Computed values

Ir3Ta2Zr3N [P63/mcm] / PBEsol, at 300 K with vibrations / mean atomic volume at T = 300 K from the PBEsol functional with lattice vibrations 16.17 Å^3/atom
Cd3Hg2AuYb3 [P-62m] / PBEsol, at 300 K with vibrations / mean atomic volume at T = 300 K from the PBEsol functional with lattice vibrations 23.76 Å^3/atom
ZrSc [C2/m] / PBEsol, at 300 K with vibrations / mean atomic volume at T = 300 K from the PBEsol functional with lattice vibrations 22.91 Å^3/atom
Li4MnZr2Br12 [Cmmm] / PBEsol, at 300 K with vibrations / mean atomic volume at T = 300 K from the PBEsol functional with lattice vibrations 26.03 Å^3/atom
LaMg4Cu [P-62m] / PBEsol, at 300 K with vibrations / mean atomic volume at T = 300 K from the PBEsol functional with lattice vibrations 23.06 Å^3/atom
BaAu5 [P6/mmm] / PBEsol, at 300 K with vibrations / mean atomic volume at T = 300 K from the PBEsol functional with lattice vibrations 21.70 Å^3/atom [lab value: volume = 21.23 Å³/atom (diffraction)]
Li5Pt6P6 [Im-3m] / PBEsol, at 300 K with vibrations / mean atomic volume at T = 300 K from the PBEsol functional with lattice vibrations 15.18 Å^3/atom
GaSn8Ge [I-4] / PBEsol, at 300 K with vibrations / mean atomic volume at T = 300 K from the PBEsol functional with lattice vibrations 32.39 Å^3/atom
GdCo12B6 [R-3m] / PBEsol, at 300 K with vibrations / mean atomic volume at T = 300 K from the PBEsol functional with lattice vibrations 9.68 Å^3/atom
Ru2ThP2 [P-3m1] / PBEsol, at 300 K with vibrations / mean atomic volume at T = 300 K from the PBEsol functional with lattice vibrations 17.76 Å^3/atom
CsCl-type AgYb / PBEsol, at 300 K with vibrations / mean atomic volume at T = 300 K from the PBEsol functional with lattice vibrations 23.25 Å^3/atom [lab value: volume = 24.89 Å³/atom (diffraction)]
Ta2WB2 [P4/mbm] / PBEsol, at 300 K with vibrations / mean atomic volume at T = 300 K from the PBEsol functional with lattice vibrations 12.09 Å^3/atom
TlPdYb [P-62m] / PBEsol, at 300 K with vibrations / mean atomic volume at T = 300 K from the PBEsol functional with lattice vibrations 21.98 Å^3/atom [lab value: volume = 22.35 Å³/atom (diffraction)]
Pb7Rh3 [Im-3m] / PBEsol, at 300 K with vibrations / mean atomic volume at T = 300 K from the PBEsol functional with lattice vibrations 23.46 Å^3/atom
Al4Pd3Ru [Im-3m] / PBEsol, at 300 K with vibrations / mean atomic volume at T = 300 K from the PBEsol functional with lattice vibrations 13.93 Å^3/atom
Mg3Er [Pm-3m] / PBEsol, at 300 K with vibrations / mean atomic volume at T = 300 K from the PBEsol functional with lattice vibrations 24.73 Å^3/atom
SnP3 [R-3m] / PBEsol, at 300 K with vibrations / mean atomic volume at T = 300 K from the PBEsol functional with lattice vibrations 20.47 Å^3/atom [lab value: volume = 20.65 Å³/atom (diffraction)]
Pd5BaP3 [Cmcm] / PBEsol, at 300 K with vibrations / mean atomic volume at T = 300 K from the PBEsol functional with lattice vibrations 17.22 Å^3/atom
thorium hexaboride [Pm-3m] / PBEsol, at 300 K with vibrations / mean atomic volume at T = 300 K from the PBEsol functional with lattice vibrations 9.87 Å^3/atom [lab value: volume = 9.80 Å³/atom (diffraction)]
CsCl-type PdYb / PBEsol, at 300 K with vibrations / mean atomic volume at T = 300 K from the PBEsol functional with lattice vibrations 20.43 Å^3/atom [lab value: volume = 20.35 Å³/atom (diffraction)]
NiThSi2 [Cmcm] / PBEsol, at 300 K with vibrations / mean atomic volume at T = 300 K from the PBEsol functional with lattice vibrations 17.11 Å^3/atom
Cu2SmBaO5 [P4/mmm] / PBEsol, at 300 K with vibrations / mean atomic volume at T = 300 K from the PBEsol functional with lattice vibrations 12.59 Å^3/atom
BaB2C5 [C2] / PBEsol, at 300 K with vibrations / mean atomic volume at T = 300 K from the PBEsol functional with lattice vibrations 13.27 Å^3/atom
NbSiP [P4/nmm] / PBEsol, at 300 K with vibrations / mean atomic volume at T = 300 K from the PBEsol functional with lattice vibrations 14.97 Å^3/atom